According to r²SCAN, Hf2FeCo6 in C2/m has a computed band gap of 0.00 eV.
According to optB88-vdW, ScCo2Ga4 in R-3m, no. 166 (with the lattice vectors of ScIr2Ga4) has a computed band gap of 0.00 eV.
According to HSE03, NbW5Mo in Fmm2, no. 42 (biaxial ε∥ = +2.25%, (001) plane) has a computed band gap of 0.00 eV.
At the HSE level, Mo2Al3 in I4/mmm (-2.4% biaxial strain in the (001) plane) shows a computed band gap of 0.00 eV.
At the LDA level, Ca4ZnO5 in I4, no. 79 (under biaxial strain of +1.5% in the (001) plane, other dimensions fixed) shows a computed band gap of 2.99 eV.
As measured, CoFe (phase not stated) has a band gap of 0 eV (metallic, no gap). At the LDA level, CoFe in R-3m, no. 166 shows a computed band gap of 0.00 eV.
At the LDA level, PbSnTe2 in C2/m shows a computed band gap of 0.31 eV.
At the r2SCAN0 level, C7H4BrNS in P21 (at 1.5 GPa) shows a computed band gap of 4.11 eV.
Experiment gives ZnV2O6 (C2) an optical gap of 2.09 eV (from a Tauc plot for an indirect gap, at an unstated temperature, by diffuse reflectance, on a powder). According to HSE, ZnV2O6 in C2, no. 5 has a computed band gap of 4.08 eV.
At the LDA level, Se7O6F30 in R-3, no. 148 shows a computed band gap of 2.06 eV.
At the GLLB-SC level, BaCaCdP2 in Cmc21 (on the lattice of BaCaZnP2) shows a computed band gap of 1.88 eV.
At the HSE level, SrPbHgO2Cl2 in Cm, no. 8 shows a computed band gap of 3.98 eV.
According to HSE06+D3(BJ), γ-SeO2 (under biaxial strain of -3% in the (001) plane, other dimensions fixed) has a computed band gap of 5.20 eV.
At the HSE level, Ti3WAl2 in P4/mmm, no. 123 shows a computed band gap of 0.00 eV.
According to HSE, Zr6MoWN12 in Cm, no. 8 (+0.5% uniaxial strain parallel to [010]) has a computed band gap of 2.51 eV.
At the r²SCAN level, Ga6P3AsSb2 in P3m1, no. 156 shows a computed band gap of 0.00 eV.
According to GW (G0W0@r2SCAN), W3MoO12 in I4mm, no. 107 (-1.2% uniaxial strain parallel to [100]) has a computed band gap of 1.13 eV.
At the r2SCANh level, RbY2TlSe4 in P-6m2 shows a computed band gap of 2.61 eV.
At the HSE level, KTlAu2I4 in I222, no. 23 shows a computed band gap of 3.55 eV.
According to PBEsol+DMFT, ZrV2WN2 in P4mm, no. 99 has a computed band gap of 0.00 eV.
According to B3LYP, MgKCl3 in R-3 has a computed band gap of 6.93 eV.
At the evGW@r2SCAN level, Ga5N2P2As in Imm2, no. 44 (-2% uniaxial strain parallel to [010]) shows a computed band gap of 1.38 eV.
According to rVV10, C6N12O16 in P2_1/c, no. 14 (3 GPa) has a computed band gap of 2.38 eV.
At the HSE level, TiAgCuAl in F-43m (on the lattice of ScAgCuAl) shows a computed band gap of 0.00 eV.
According to HSE, FeIr8 in I4/mmm, no. 139 (biaxial ε∥ = +2%, (001) plane) has a computed band gap of 0.00 eV.
At the PBEsol+DMFT level, Ru6CoNi3 in P4mm shows a computed band gap of 0.00 eV.
According to r²SCAN, BaYPdNiO5 in P4mm, no. 99 has a computed band gap of 0.00 eV.
At the HSE level, Pd7Al3 in C2/m, no. 12 (under biaxial strain of -2.4% in the (010) plane, other dimensions fixed) shows a computed band gap of 0.00 eV.
According to PBEsol+DMFT, MnRu4Pb3 in I4/mmm, no. 139 (biaxial ε∥ = +0.8%, (001) plane) has a computed band gap of 0.00 eV.
At the r2SCAN+rVV10 level, Re3WTe2S2Se4 in Pm, no. 6 shows a computed band gap of 0.00 eV.
According to TASK, CO2 in P4_2/mnm, no. 136 (1.5 GPa) has a computed band gap of 8.98 eV.
In the lab, FeGaO3 (Pna21) shows a band gap of 2.7 eV (approximate value, photocatalyst powder). At the r²SCAN level, FeGaO3 in P6_3/mmc, no. 194 (remark: doubtful: two programs disagree under PBEsol) shows a computed band gap of 1.19 eV.